Calculated properties

Al12Pb intermetallic in I4/mmm, (101) face by r2SCAN -> surface energy 0.77 J/m2
NaAlSiO4 in P213 by r2SCAN+rVV10 -> volume 14.0 Å³/atom [measured: volume = 14.30 Å³/atom (diffraction)]